Computed values

Ta$_{2}$W$_{3}$Al$_{2}$ (space group R-3m)
functional: SCAN
calculated energy gap: 0.00 eV

ordered FeSi$_{0.25}$Ge$_{0.75}$ (space group Im-3m)
functional: HSE06
remark: doubtful
DOS within ~0.2 eV of E$_{F}$: 0.120 states/eV per atom

Be$_{2}$Zn$_{3}$S$_{5}$ (space group R3m), P = 5 GPa
functional: r2SCAN
average volume per atom: 16.6 Å³ per atom

Ru$_{9}$Al (space group P-6m2), -1.5% (11-20) biaxial strain
functional: r2SCAN
calculated energy gap: 0.00 eV

wurtzite-stannite copper zinc tin selenide
functional: PET-OMat-S (machine-learned potential)
heat of formation: -0.39 eV atom⁻¹
experimental value: Cu2ZnSnSe4 (I-4): formation enthalpy -392 kJ/mol, or -0.5079 eV/atom (calorimetry of direct synthesis from the elements)

InAl$_{5}$P$_{2}$As$_{4}$ (space group P3m1), P = 1 GPa
functional: HSE06
calculated smallest direct gap: 1.998 eV
harmonic mean of the directional hole effective masses: 0.310 mₑ

LiInGeS4 (space group I-4)
functional: GAM
elastic tensor component C$_{33}$: 43.30 GPa
elastic tensor component C$_{44}$: 22.78 GPa
Poisson's ratio (Voigt–Reuss–Hill average): 0.271
polycrystalline longitudinal sound velocity: 3.921 km/s
v$_{t}$ (polycrystal): 2.199 km/s
Debye characteristic temperature from elastic data: 249.0 K

ordered Mg$_{0.2}$Zn$_{0.8}$S$_{0.6}$Se$_{0.4}$ (space group R3m)
functional: MACE-MPA-0 (machine-learned potential)
compression modulus: 61 GPa

ordered Hf$_{0.75}$Ti$_{0.25}$Fe (space group P4/mmm)
functional: WC
average volume per atom: 14.4 Å³ per atom

TaW$_{3}$Si$_{8}$ (space group C2/m), [001]–[010] shear strain: +1.2%
functional: r2SCAN
calculated energy gap: 0.00 eV

KCN5O2 (space group Cc), -1.5% biaxial strain in the (001) plane, other dimensions held
functional: r2SCAN
remark: doubtful
average electron effective mass: 5.09 mₑ

ordered Mo$_{0.5}$W$_{0.5}$S$_{1.75}$Te$_{0.25}$ (space group P3m1), +1.6% uniaxial deformation along [11-20], cell otherwise fixed
functional: HSE06+D3
average electron effective mass: 0.37 mₑ